First-principles data

Compound & Symmetry & System & experiment & Method & Remark & Result \\
\hline
TiSnS4 & Imma, no. 74 & -1% [100] uniaxial strain & - & PBE & - & strain energy Es 0.689 meV/atom; σ_uniaxial (tensile > 0) -0.889 GPa \\
RbAu3S2 & C2/m, no. 12 & -2.25% [010] uniaxial strain & - & PBE & - & electron effective mass m* 0.39 m₀ \\
delafossite LuAgO2 & R-3m & +1.5% uniaxial strain along [11-20] & - & PET-OMat-S (machine-learned potential) & - & cell volume per atom 15.9 Å³/atom \\
beta-quartz SiO2 & - & +1.6% biaxial strain parallel to (11-20) & SiO2 (amorphous): electron mass = 0.5 m_e (film, tunnelling effective mass, thermally grown thin oxide, Fowler-Nordheim tunnelling) & PBE & - & electron effective mass m* 0.52 m₀ \\
CaCu5-type YCo5 & - & -2.25% strain along [0001], no Poisson relaxation & - & SevenNet-0 (machine-learned potential) & - & strain energy Es 5.744 meV/atom; σ_uniaxial (tensile > 0) -6.052 GPa \\
ordered AlSe0.5S0.5 & P-6m2, no. 187 & - & - & PET-OMat-S+D3(BJ) (machine-learned potential) & - & lowest zone-center optical phonon frequency (negative if imaginary) 23.54 1/cm \\
GaAs & - & - & bulk modulus = 75.3 GPa (293 K) & PET-OMat-S+D3(BJ) (machine-learned potential) & - & bulk modulus B0 66 GPa \\
PbFCl-type SrFBr & - & -2% [110] uniaxial strain & - & CHGNet 0.3.0+D3(BJ) (machine-learned potential) & - & cell volume per atom 21.9 Å³/atom \\
ordered Sn0.5Si0.5C & P6_3mc, no. 186 & - & - & PBE & - & static εr 12.2 \\
NaLiNb2O6 & R3 & +1% biaxial strain in the (0001) plane & - & r2SCAN & - & electron effective mass m* 1.17 m₀ \\
YGaAl2O6 & R3, no. 146 & - & - & SevenNet-0 (machine-learned potential) & without LO-TO splitting & maximum zone-center phonon frequency (no LO-TO splitting) 689 1/cm \\
rutile (TiO2) & - & - & a = 4.594 Å (rutile), density = 4.25 g/cm³ (rutile, from X-ray cell) & PBEsol & - & unit-cell parameter a 4.594 Å; unit cell dimension c 2.943 Å; crystallographic density Dx 4.271 g/cm3; average nearest-neighbour interatomic distance 1.944 Å; shortest Ti nearest-neighbor distance 1.944 Å \\